ordered Zr0.5Ti0.5N [R-3m], under an applied pressure of 5 GPa
functional: PBE
unit-cell edge length a: 3.120 Å
cell parameter along the c axis: 15.20 Å
D_calc: 6.494 g/cc
mean nearest-neighbor separation: 2.179 Å
minimum distance from Ti to its nearest neighbors: 2.154 Å
maximum first-shell bond length around titanium: 2.154 Å

InAlSeTe [P3m1], (0001) plane strained biaxially by +1.6%, remaining dimensions unchanged
functional: GLLB-SC
average electron effective mass: 0.16 m₀

Li2CdGeSe4 [I-42m]
functional: PBE
lowest Γ-point phonon frequency excluding acoustic modes (imaginary reported as negative): 54.79 cm-1
relative permittivity εr (electronic contribution, averaged over directions): 6.328
static refractive index n(0) averaged over directions: 2.515

ordered Sn0.25Si0.25Ge0.5 [P3m1], (0001)-plane biaxial strain: +1%
functional: GFN1-xTB (tight binding)
strain energy: 1.866 meV per atom
direction-averaged in-plane stress σip (positive for tension): 1.187 GPa

B4AsSb3 [Cm], under an applied pressure of 0.5 GPa
functional: PBEsol
remark: doubtful
average electron effective mass: 0.30 m₀

NbAs [P6_3/mmc]
functional: WC
cell volume per atom: 17.2 Å^3/atom
experiment: NbAs (I41md): volume 17.39 Å³/atom (diffraction)

ordered MoSe1.25Te0.75 [Pm], (001)-plane biaxial strain: -0.5%
functional: PBE+D3(BJ)
remark: doubtful
relative permittivity εr (electronic contribution, averaged over directions): 15.79
static refractive index n(0) averaged over directions: 3.974

Mn3Ni3AsP2 [P-6], (0001)-plane biaxial strain: -2.4%
functional: PBEsol
DOS near EF (about ±0.2 eV): 0.541 states/eV per atom
spin polarization near EF: -55.50 %
highest spin magnetic moment among all atomic sites: 2.186 μB
strain energy: 13.48 meV per atom
direction-averaged in-plane stress σip (positive for tension): -7.970 GPa

CaTi4Se8 [R-3m]
functional: MACE-MPA-0 (machine-learned potential)
cell volume per atom: 24.6 Å^3/atom

ordered Si0.5Ge0.5 [P-3m1]
functional: HSE06
calculated band gap Eg: 1.08 eV
experiment: Si0.5Ge0.5 (alloy, amorphous): optical gap 1.43 eV (film, hydrogenated a-Si,Ge:H, about 50 at.% Ge, magnetron sputtered, Tauc plot)

ordered Si0.5Sn0.5 [Fm-3m]
functional: LDA (VWN)
DOS near EF (about ±0.2 eV): 0.532 states/eV per atom
Fermi-surface average of vF: 12.81 10⁵ m/s

Li4BaMgSi2 [Pmm2]
functional: PBEsol
remark: doubtful: the average over energy may be far from the value at the Fermi level itself, and can even change the other way
DOS near EF (about ±0.2 eV): 0.165 states/eV per atom

rock-salt ScN [Fm-3m], +1.5% biaxial strain in the (001) plane
functional: LDA
cell volume per atom: 11.1 Å^3/atom
experiment: unstrained ScN (Fm-3m): volume 11.39 Å³/atom (diffraction)

CdSn3O4, atomically thin sheet
functional: PBE
calculated min. direct gap: 1.843 eV

LiFeS2 [C2/m], (001)-plane biaxial strain: +3%
functional: PW91
magnetic moment: 0.00 Bohr magnetons per atom

orthorhombic BaTiO3, (100)-plane biaxial strain: +1.2%
functional: rigid-ion Morse (force field)
remark: doubtful
strain energy: 2.274 meV per atom
direction-averaged in-plane stress σip (positive for tension): 2.340 GPa

Pt2Ge [P6_3/mmc], under an applied pressure of 5 GPa
functional: PBE
cell volume per atom: 15.5 Å^3/atom

GeSi2O6 [C222], +1.6% axial strain in the [001] direction
functional: PBEsol
remark: doubtful
minimum distance from Ge to its nearest neighbors: 1.750 Å
maximum first-shell bond length around germanium: 1.750 Å

MnFeNi6 [P4/mmm]
functional: LDA
magnetic moment: 1.16 Bohr magnetons per atom

β-Ga2O3 [C2/m], +1% biaxial strain in the (100) plane
functional: PBEsol
calculated min. direct gap: 2.191 eV
experiment: unstrained Ga2O3 (β, monoclinic, C2/m): smallest direct gap 4.76 eV

Mg3HgO4 [P2/m]
functional: SevenNet-0 (machine-learned potential)
ΔEf: -1.99 eV atom⁻¹

Sr2IrO4 [I4/mmm], lattice fixed to that of Sr2HfO4
functional: MS2
DOS near EF (about ±0.2 eV): 0.405 states/eV per atom
spin polarization near EF: -69.33 %
highest spin magnetic moment among all atomic sites: 0.720 μB
experiment: unstrained Sr2IrO4 (single-layer Ruddlesden-Popper, tetragonal, I41/acd): ordered moment 0.29 μB (for Ir, neutron powder diffraction)

BaSr2Sn3O9 [P-3m1]
functional: rigid-ion Morse (force field)
lowest Γ-point phonon frequency excluding acoustic modes (imaginary reported as negative): 98.63 cm-1

Ti2ZrNbGe2Si6 [C222], -1.6% biaxial strain in the (010) plane
functional: PBEsol
maximum first-shell bond length around niobium: 2.743 Å
strain perpendicular to the (010) plane: 0.678 %

ScAlN2 [P4/mmm]
functional: LDA
cell volume per atom: 9.7 Å^3/atom

ordered MgS0.5Se0.5 [P3m1]
functional: LDA
remark: without LO-TO splitting
highest phonon wavenumber at q = 0 (without LO–TO splitting): 340 cm-1

ordered TiSi0.75Ge0.25 [Pmmm], (010)-plane biaxial strain: -2%
functional: PET-OMat-S (machine-learned potential)
strain energy: 9.647 meV per atom
direction-averaged in-plane stress σip (positive for tension): -5.189 GPa

OsNi2GaO6 [P21/c]
functional: PBE+U
unit-cell edge length a: 5.137 Å
length of lattice vector b: 5.265 Å
cell parameter along the c axis: 9.098 Å
cell angle beta (conventional cell): 123.3 deg

Mn2FeCo [P4/mmm]
functional: MEAM (force field)
G_VRH: 54.59 GPa
VRH-averaged elastic modulus E: 147.6 GPa
C11: 189.9 GPa
C12: 156.9 GPa
C13: 146.6 GPa
C33: 212.1 GPa

RuWCN [P-6m2]
functional: PBEsol
cell volume per atom: 10.0 Å^3/atom

CaMg9Co2 [P6/mmm], -0.8% axial strain in the [1-100] direction
functional: PBEsol
unit-cell edge length a: 8.738 Å
cell parameter along the c axis: 3.969 Å
D_calc: 2.371 g/cc
mean nearest-neighbor separation: 2.711 Å
minimum distance from Mg to its nearest neighbors: 2.525 Å
maximum first-shell bond length around magnesium: 3.254 Å

half-Heusler NbFeSb
functional: PBEsol
remark: doubtful
relative permittivity εr (electronic contribution, averaged over directions): 23.89
static refractive index n(0) averaged over directions: 4.888